Simulation summary

crystal & symmetry & system & functional & remark & result & measured \\
\hline
SbNS$_2$Cl$_6$ & Immm & pressurized to 2 GPa & PBEsol+D3 & - & lowest zone-centre optic mode frequency (negative when imaginary) -33.21 cm^-1 & - \\
AsP & P$\bar{3}$m1 & pressurized to 4 GPa & TM & - & computed energy band gap 0.00 eV & P0.5As0.5 (alloy, Cmce) at ambient pressure: band gap = 0.26 eV (absorption edge from polarised infrared reflection) \\
LaTi$_2$Al$_4$ & I4/mmm & - & MACE-MPA-0 (machine-learned potential) & - & bulk modulus K 81 GPa & - \\
PbBi2TiO6 & R3 & - & r²SCAN & without LO-TO splitting & highest Γ-point phonon frequency 619 cm^-1 & - \\